Calculations on NaCl-type mercuric oxide (under 8 GPa) with MACE-MPA-0 (machine-learned potential) yield an average volume per atom of 14.2 Å3/atom. Measurements on HgO (Imm2) at ambient pressure find a volume of 16.13 Å³/atom (diffraction).
With MS1, we obtain for tetragonal AlIrTcTa (P4/nmm) an average volume per atom of 14.7 Å3/atom.
Calculations on orthorhombic AuS$_2$Cl (C222$_1$) (-1% [100] uniaxial strain) with r2SCAN+D3(BJ) yield an average volume per atom of 24.1 Å3/atom.
Calculations on CsSrCO3F (P-6m2) (-3% biaxial strain in the (11-20) plane) with PET-OMat-S (machine-learned potential) yield an average volume per atom of 17.6 Å3/atom.
Calculations on rhombohedral InTiBr$_6$ (R$\bar{3}$) with DFT-r2SCAN yield an average volume per atom of 28.7 Å3/atom.
With rVV10, we obtain for triclinic C$_{10}$H$_8$N$_2$S (P$\bar{1}$) (under 3 GPa) an average volume per atom of 8.8 Å3/atom. Measurements on C10H8N2S (P-1) at ambient pressure find a volume of 10.49 Å³/atom (120 K, diffraction).
With PET-OMat-S+D3(BJ) (machine-learned potential), we obtain for rhombohedral Sn$_2$TiS$_3$Se$_3$ (R3) (-2% [11$\bar{2}$0] uniaxial strain) an average volume per atom of 22.8 Å3/atom.
With DFT-PBE, we obtain for ErFe2C2 (Fddd, no. 70) an average volume per atom of 11.1 Å3/atom.
With DFT-PBEsol, we obtain for trigonal HgCd$_2$MgTe$_4$ (P3m1) (10% unlike-species pairs, P3m1 ordering) an average volume per atom of 33.9 Å3/atom.
With DFT-HSE06, we obtain for tetragonal ZnBeGe$_2$N$_4$ (I$\bar{4}$) an average volume per atom of 10.2 Å3/atom.
Calculations on hexagonal manganese diboride (P6/mmm) (-1.2% [0001] uniaxial strain) with MACE-MPA-0 (machine-learned potential) yield an average volume per atom of 7.1 Å3/atom. Experimentally, unstrained MnB2 (P6/mmm) has a volume of 7.92 Å³/atom (diffraction).
With DFT-r2SCAN, we obtain for tetragonal PdMoNb$_6$ (I4/mmm) an average volume per atom of 17.3 Å3/atom.